Computed values

## ordered Mg0.5Zn0.5Sn0.5Ge0.5O3 (space group R3, rhombohedral)
PBEsol results
crystal density: 5.878 g/cc
avg. NN distance r_NN: 1.954 Å
length of lattice vector a: 5.153 Å
c: 13.89 Å
average nearest-neighbor distance around Sn (CN = 6): 2.073 Å
average nearest-neighbor distance around Ge (CN = 6): 1.932 Å

## ordered GaTe0.5Se0.5 (space group Cm, monoclinic), two-dimensional crystal, 2-layer
PBE+D3(BJ) results
remark: doubtful
conduction band minimum below the vacuum level: 3.91 eV

## Fe2Co3PtNi2 (space group Fmm2)
PBEsol results
theoretical energy gap: 0.00 eV

## ordered Sn0.5Ge0.5Se2 (space group P2/m, monoclinic), two-dimensional crystal, 3-layer
optB86b-vdW results
remark: doubtful
electronic DOS in a window of about ±0.2 eV centered on the Fermi energy: 0.124 states/eV per atom

## titanium orthosilicate (100) surface (space group Cmmm, orthorhombic), 9.4 Å thick film
PBEsol results
conduction band minimum below the vacuum level: 6.78 eV

## ordered Al0.625In0.125Ga0.25P0.75As0.25 (space group P1, triclinic)
PET-OMat-S (machine-learned potential) results
heat of formation: -0.48 eV per atom

## ordered KCl0.6Br0.4 (space group Immm, orthorhombic)
PET-OMat-S (machine-learned potential) results
G_H: 8.35 GPa
modulus of elasticity (Hill average): 21.00 GPa

## B2 HfCo (110) surface, 8.9 Å thick film
PW91 results
remark: doubtful
magnetization M: 0.10 μ_B/atom

## ordered Ge1.5Si1.5N4 (space group Pm, monoclinic)
LDA results
mean atomic volume: 11.3 Å3/atom

## CdHgZn2S4 (space group P3m1), (11-20) surface, 10.0 Å film
PBE results
E_surf: 0.22 J/m2

## Ti2PtNiSi2 (space group Pmn2_1, orthorhombic), point defect Pt(Ti)^{0} (11-fold site), 24-atom simulation cell, with respect to the elemental phases
r2SCAN results
E_form: 1.72 eV

## LaPd2Sb2 (100) surface (space group P4/nmm, tetragonal), 6.9 Å thick film
PBEsol results
E_surf: 0.95 J/m2

## In5Sb3 (space group I4/mmm, tetragonal)
PBE results
heat of formation: 0.06 eV per atom

## YNi2Si2 (100) surface (space group I4/mmm, tetragonal), 5.9 Å thick film
r2SCAN results
E_surf: 1.93 J/m2

## tantala, slab cut parallel to the (010) plane, ~13 Å thick
LDA results
E_vac − E_VBM: 5.97 eV

## cobalt, slab cut parallel to the (0001) plane, thickness of about 14 Å, with substitution of the outermost Co by Ag
r2SCAN results
electronic DOS in a window of about ±0.2 eV centered on the Fermi energy: 0.687 states/eV per atom
spin polarization P close to the Fermi level: -64.61 %
largest on-site spin moment: 1.935 μ_B

## TlInAl2Br8 (space group P-1, triclinic)
LDA results
theoretical energy gap: 2.19 eV

## ordered AlP0.25As0.75 (space group I-42m, tetragonal)
PBEsol results
heat of formation: -0.47 eV per atom

## Heusler Co2MnGa (space group Fm-3m, cubic), point defect Ga(Co)^{0}, cell size N_atoms = 32
PBE results
remark: doubtful
net magnetic moment of the simulation cell (spin only): 33.26 μ_B

## cuprous sulfate (space group Fddd, orthorhombic), two-dimensional crystal, 2-layer
vdW-DF2 results
directionally averaged hole effective mass (harmonic mean): 2.526 m₀

## ordered GaTe0.375Se0.375S0.25 (space group P3m1, trigonal), point defect V(Ga)^{0} (site 2 of 8), 48-atom simulation cell, with respect to the elemental phases
PBE+D3(BJ) results
E_form: 1.60 eV

## ordered Na2MgSe0.5S1.5 (space group Fmm2, orthorhombic)
MACE-MPA-0 (machine-learned potential) results
mean atomic volume: 26.5 Å3/atom

## alpha-MnTe (space group P63/mmc)
LDA results
remark: not the ground state; doubtful: it includes the strain energy of another functional's geometry
heat of formation: 0.26 eV per atom
experiment: formation enthalpy = -111.3 kJ/mol (powder, 298 K, calorimetry)

## Hf2IrAgSn2 (space group R3m, rhombohedral), point defect Nb(Hf) (4-fold site), 1 out of 8
r2SCAN results
remark: doubtful: the moment doesn't fit the electron count, so bands are partly filled on this k-mesh
theoretical width of the largest electronic gap close to E_F: 0.720 eV
theoretical ε(lowest unoccupied) − ε(highest occupied): 0.000 eV